Computed values

r2SCAN run on hexagonal Ta2CAs in #194 finished: unscreened plasma energy of free electrons = 5.44 eV, least unscreened plasma energy over polarisations = 5.24 eV, lowest plasmon = 22.35 eV, sunlight absorbed by an opaque piece = 43 %, daylight through a 10 nm film = 23 %, width of hyperbolic range = 0.00 eV
r2SCAN run on WCoNiRu in Pmmm finished: calculated band gap = 0.00 eV
r2SCAN run on orthorhombic W2RuIr5 in #38 finished: volume = 14.3 Å³/atom
r2SCAN run on Sc5Bi2As in Pnma finished: field gradient Vzz (Bi) = -12.8 ×10²¹ V/m², field gradient's asymmetry (Bi) = 0.73, quadrupole coupling size (Bi) = 131 MHz, highest NQR line (Bi) = 20.9 MHz, field gradient Vzz (As) = 4.04 ×10²¹ V/m², field gradient's asymmetry (As) = 0.49
r2SCAN run on hexagonal BaSrNi4Sn2 in #187 finished: wavelength (dip in reflectance) = 650 nm, reflectance (dip in reflectance) = 43 %
r2SCAN run on tetragonal HfPt2Cu in #123 finished: plasma frequency = 5.21 eV, rms Fermi velocity = 8.43 ×10⁵ m/s, resistivity times mean free path = 15.5 ×10⁻¹⁶ Ω m², lowest plasma frequency = 3.43 eV, highest plasma frequency = 5.90 eV, resistivity times mean free path along best axis = 11.9 ×10⁻¹⁶ Ω m²
r²SCAN+SOC run on monoclinic AgMn(PO4)2 in #12 finished: orbital moments (spins along [1 0 0.46], Ag) = 0.013 μB, orbital moments (spins along [1 0 0.46], Mn) = -0.017 μB, orbital moments (spins along [−0.30 0 1], Ag) = 0.110 μB, orbital moments (spins along [−0.30 0 1], Mn) = -0.018 μB
r²SCAN+rVV10 run on Co2VTe3 in P21/m finished: sizes of spin moments (with spin-orbit coupling, V) = 1.35 μB
r²SCAN+rVV10 run on cubic Cd4TeSe3 in #215 finished: gap slope with pressure = 38.2 meV/GPa, calculated gap slope with log volume = -1.94 eV, calculated least direct gap slope with log volume = -1.94 eV, hydrostatic bulk modulus = 50.8 GPa
r2SCAN run on tetragonal CaCuZnSn2 in #119 finished: mean Bader basin volume (Ca) = 15.5 Å³, mean Bader basin volume (Cu) = 18.0 Å³, mean Bader basin volume (Zn) = 17.8 Å³, mean Bader basin volume (Sn) = 30.0 Å³
r²SCAN+rVV10 run on monoclinic CsCrP2SeS6 in #5 finished: largest spin moment within a sphere = 2.72 μB
r2SCAN run on Eu2Cu(SO4)2(OH)4 in P21/c finished: volume = 11.1 Å³/atom [lab value: volume 10.97 Å³/atom (293 K, diffraction)]